DFT results

1. IrO3 (Im-3): r2SCAN volume 11.5 Å³/atom
2. Cs₂GeCl₄ (No. 42): r2SCAN+rVV10 volume 33.9 Å³/atom
3. Cu₂SiSe₃ (No. 9): r2SCAN+rVV10 volume 20.4 Å³/atom
4. Be₂MgN₂ (No. 164): r2SCAN volume 7.6 Å³/atom; vs measured: volume 7.70 Å³/atom (diffraction)
5. LuLi₂SiN₃ (No. 12): r2SCAN volume 11.0 Å³/atom
6. NbLi₂KS₄ (No. 121): r2SCAN+rVV10 volume 23.2 Å³/atom
7. HgMgBa₂P₂F₂ (No. 115): r2SCAN+rVV10 volume 21.8 Å³/atom
8. TiPb₃O₆ (No. 146): HSE06 volume 19.1 Å³/atom
9. Ca₃BaTe₄O₁₆ (No. 3): r2SCAN volume 14.7 Å³/atom
10. GaHg₃F₆ (No. 166): r2SCAN+rVV10 volume 17.4 Å³/atom
11. layered perovskite Ti₂Ca₃O₇: HSE06 volume 11.8 Å³/atom
12. 3R-copper(I) gallium oxide: HSEsol volume 10.7 Å³/atom; vs measured: volume 11.32 Å³/atom (diffraction)